Calculated properties

r²SCAN + spin-orbit coupling predicts that FrAs4O6Cl in P6/mmm has a bandgap (r2SCAN, SOC included) of 3.94 eV.
DFT-r2SCAN predicts that Al2NiCo in P4/mmm has a site-resolved magnetic moment (Co) of 0.99 μ_B and a site-resolved magnetic moment (Ni) of 0.20 μ_B.
DFT-r2SCAN predicts that Sc6SnGe2Se3 in C2/m has a Ge 4s electron count per atom (filled states) of 1.5, a barycentre of the filled part of the Ge 4s band referenced to the Fermi energy of -8.25 eV, a Ge 4p electron count per atom (filled states) of 3.4, a barycentre of the filled part of the Ge 4p band referenced to the Fermi energy of -1.79 eV, a Se 4p electron count per atom (filled states) of 4.8 and a barycentre of the filled part of the Se 4p band referenced to the Fermi energy of -4.33 eV.
DFT-r2SCAN predicts that TmSeO3F in P21/c has an electron effective mass for density of states calculations of 2.9 m0, a CB effective density of states at 300 K of 1.2e+20 cm^-3, a CB1–CB2 separation of 0.00 eV, a hole effective mass m_p* of 3.2 m0, a density of states effective mass of holes of 7.5 m0 and an effective density of states in the valence band at 300 K of 5.1e+20 cm^-3.
r²SCAN shifted to the HSE06 gap predicts that AgRaF4 in I4/mcm has a RI (long-wavelength limit) of 1.60, an electronic contribution to the dielectric constant of 2.55, a refractive index at 589 nm of 1.63, a double refraction at long wavelengths of 0.058, an optical anisotropy Δn (589 nm) of 0.075 and a constringence of 21.
r²SCAN+rVV10 gives C4H10INO in P21/c an unsigned quadrupole coupling constant (QCC) of N of 0.815 MHz, a highest pure quadrupole resonance frequency of nitrogen of 0.808 MHz, an EFG V_zz (I) of 8.13 ×10²¹ V/m², an electric field gradient asymmetry η at the iodine nucleus of 0.60, an unsigned quadrupole coupling constant (QCC) of I of 135 MHz and a highest pure quadrupole resonance frequency of iodine of 38.2 MHz.
r²SCAN+U predicts that UK2CsF6 in R3 has a magnitude of the U spin magnetic moment with spin-orbit coupling of 2.35 μ_B and a total spin moment (SOC included) of 2.90 μB per formula unit.
r²SCAN+U gives cupric molybdate (CuMoO4) in P21/c a V/N of 13.1 A^3/atom. When CuMoO4 (P-1) is measured, the volume is 11.13 Å³/atom (diffraction).
DFT-r2SCAN gives Pd4Ca in Imma a density of electronic states at ε_F of 0.75 per eV per atom.
DFT-r2SCAN predicts that Mn2YC2 in Fddd has an imaginary part of the dielectric constant due to interband transitions at 0.5 eV of 76, an imaginary part of the dielectric constant due to interband transitions at 0.75 eV of 32, an imaginary part of the dielectric constant due to interband transitions at 1 eV of 21, an imaginary part of the dielectric constant due to interband transitions at 1.25 eV of 24, an imaginary part of the dielectric constant due to interband transitions at 1.5 eV of 19 and an imaginary part of the dielectric constant due to interband transitions at 2 eV of 16.
r²SCAN+rVV10 predicts that Sn2PaNiS5 in Cmc21 has a DOS-weighted average of E − E_VBM over occupied Sn 5s states of -5.80 eV, a Sn 5p electron count per atom (filled states) of 1.6, a S 3p electron count per atom (filled states) of 4.5 and a DOS-weighted average of E − E_VBM over occupied S 3p states of -3.50 eV.
r²SCAN+U predicts that TiRbP2O7 in P21/c has a shear modulus μ of 37.3 GPa, an E of 91.3 GPa, a Poisson's ratio σ of 0.22, a density of 3.28 g cm⁻³, a hydrostatic bulk modulus of 54.0 GPa and an elastic anisotropy index Aᵁ of 0.75.
r²SCAN+rVV10 gives LaRbTe4 in P4/nbm an unsigned quadrupole coupling constant (QCC) of La of 9.72 MHz, a highest pure quadrupole resonance frequency of lanthanum of 2.08 MHz, an EFG V_zz (Te) of 73.7 ×10²¹ V/m² and an electric field gradient asymmetry η at the tellurium nucleus of 0.14.
DFT-r2SCAN gives HfNb5C6 in C2/m a Hf 5d electron count per atom (filled states) of 2.9, a Nb 4d electron count per atom (filled states) of 3.8, a C 2p electron count per atom (filled states) of 3.3 and a barycentre of the filled part of the C 2p band referenced to the Fermi energy of -4.33 eV.
r²SCAN+U gives CoBaLiF6 in P21/c a hole eff. mass (b direction) of 32 m0 and a hole mass 2° off the a-axis of 35 m0.
r²SCAN+U gives CuGa2O4 in P4122 an EFG V_zz (Cu) of -23.2 ×10²¹ V/m², an electric field gradient asymmetry η at the copper nucleus of 0.03, an unsigned quadrupole coupling constant (QCC) of Cu of 123 MHz and a highest pure quadrupole resonance frequency of copper of 61.7 MHz.
r²SCAN+U shifted to the HSE06 gap gives VS3O9 in Cc an optical absorption edge at 10 μm⁻¹ (direct transitions only) of 1.58 eV.
DFT-HSE06 gives C30H28N4 in P-1 a calculated direct band gap of 4.05 eV and a calculated band gap with SOC of 3.95 eV.
DFT-r2SCAN predicts that InAgFr2F6 in Fm-3m has a calculated VBM–CBM gap of 2.73 eV.
DFT-r2SCAN gives Ir3HfLu2 in P4/mmm a V/N of 18.3 A^3/atom.
r²SCAN+rVV10 predicts that Bi2Ca in Cmcm has an average Bader charge of Ca of 1.36 e and an average Bader charge of Bi of -0.68 e.
DFT-r2SCAN gives AlGaZnTi in Pmmm a calculated VBM–CBM gap of 0.00 eV.
DFT-r2SCAN gives ReSc2B6 in Pbam an imaginary part of the dielectric constant due to interband transitions at 0.5 eV of 30, an imaginary part of the dielectric constant due to interband transitions at 0.75 eV of 27, an imaginary part of the dielectric constant due to interband transitions at 1 eV of 23, an imaginary part of the dielectric constant due to interband transitions at 1.25 eV of 18, an imaginary part of the dielectric constant due to interband transitions at 1.5 eV of 17 and an imaginary part of the dielectric constant due to interband transitions at 2 eV of 17.
r²SCAN+U predicts that YMg30VO32 in P4/mmm has an average Bader charge of Y of 2.12 e, an average Bader charge of Mg of 1.74 e, an average Bader charge of V of 1.43 e and an average Bader charge of O of -1.74 e.